DFT results

LDA run on MnNi3Ga2 [#164] finished: magnetic moment = 0.66 μB/atom
PBEsol+DMFT run on Ti2AlO5(0 0 1) [#63], 4.8 Å slab finished: largest lasting magnetic moment of any d shell in the paramagnetic regime = 0.371 μB, max. d-shell μ_inst = 1.272 μB, quasi-particle mass in units of the bare band mass = 1.953
HSE06 run on tetradymite-type Sb2SeTe2 [#166], Al at the Sb position (Al_Sb), 1 out of 14 finished: calculated widest band gap in the vicinity of the Fermi level = 0.767 eV, calculated E_LUMO − E_HOMO = 0.767 eV; vs measured: undoped Sb2SeTe2 (R-3m): band gap = 0.34 eV (296 K, optical transmission)
HSE06 run on Hf2ZrNi(1 1 0) [#123], 8.9 Å slab finished: work function φ = 3.67 eV
PBEsol run on TmFe4Cu3O12 [#204], neutral Fe vacancy (V_Fe), 40-site supercell finished: DOS near EF (about ±0.4 eV) = 0.681 states/eV per atom, spin polarisation near the Fermi level = -57.18 %, total magnetic moment per cell = 14.94 μB, maximum atom-resolved spin moment = 1.746 μB
PBEsol run on TiRh2Al3 [P4/mmm], (110) surface, 8.3 Å film finished: work function φ = 4.56 eV
r²SCAN+rVV10 run on MgYAl4 [Immm] finished: formation energy = -0.29 eV atom⁻¹
HSE06 run on Hf2S [#194], Ir at the Hf position (Ir_Hf), 1 out of 16 (remark: doubtful: it includes the strain energy of another functional's geometry) finished: substitution energy E_sub = 0.82 eV
LAK run on Sn3S2Se4, neutral Se on the Sn site (Se_Sn) (next to 4 S and 2 Se) in a sheet, 27-site supercell finished: valence band maximum below the vacuum level = 6.40 eV
r²SCAN run on ordered BeHg0.5Zn0.5S2(0 1 0) [#8], 3.7 Å slab finished: E_vac − E_CBM = 3.39 eV
MACE-MPA-0 (machine-learned potential) run on Pt2NiZn [I4/mmm] (remark: without LO-TO splitting) finished: highest Γ-point phonon frequency = 203 cm^-1
PBEsol run on CaPt7Bi2P2 [I4/mmm], Cu substituting for Pt (12-fold site), 1 in 14 finished: DOS near EF (about ±0.4 eV) = 0.351 states/eV per atom
PBEsol run on Nb4CrFeB4 [#83] (remark: doubtful) finished: magnetocrystalline anisotropy energy (MAE, easy axis positive) = 0.006 meV per atom, MAE per unit volume (positive for easy-axis anisotropy) = 0.082 MJ/m³
HSE06 run on Ta2WGe3Si3(0 0 1) [#5], 13.2 Å slab finished: DOS near EF (about ±0.2 eV) = 0.363 states/eV per atom
SevenNet-l3i5 (machine-learned potential) run on ordered Nb2W2.5Mo0.5 [#123] finished: C44 = 53.49 GPa, Poisson's ratio (Voigt–Reuss–Hill average) = 0.394, isotropic aggregate VP = 4.840 km/s, transverse wave speed cT in a polycrystalline solid = 2.028 km/s, θD^el = 266.4 K
PBEsol run on SrMnNiGe2 [#119], neutral Sr self-interstitial (Sr_i), 25-atom supercell, referenced to the pure elements finished: formation enthalpy = 4.17 eV
PBEsol run on CaPdZn11 [P-1] finished: DOS near EF (about ±0.4 eV) = 0.326 states/eV per atom
HSE06 run on Fe4ZnGa [#12] finished: magnetic moment = 1.72 μB/atom
SevenNet-l3i5 (machine-learned potential) run on Ba2In2O5 [Pmm2], neutral O vacancy (site 2 of 4), 36-atom cell, from the pure elements finished: formation enthalpy = 2.84 eV
TM run on Zn3Ga2Ge3N8 [P-4], As substituting for N (next to 1 Ga, 2 Ge and 1 Zn), 1 in 16 finished: calculated widest band gap in the vicinity of the Fermi level = 0.661 eV, calculated E_LUMO − E_HOMO = 0.661 eV
WC run on CdZn5S5Se [#8], neutral S self-interstitial (S_i), 36-site supercell finished: calculated widest band gap in the vicinity of the Fermi level = 1.296 eV, calculated E_LUMO − E_HOMO = 1.296 eV
HISS run on RbKS [#62] finished: calculated widest band gap in the vicinity of the Fermi level = 3.751 eV, calculated E_LUMO − E_HOMO = 3.751 eV
SG4 run on CaLa4N4 [I4/m], (001) surface, 5.3 Å film finished: DOS near EF (about ±0.2 eV) = 0.456 states/eV per atom
AFQMC run on CaO finished: cohesive energy (E_coh) = 5.511 eV atom⁻¹; vs measured: cohesive energy = 5.57 eV per atom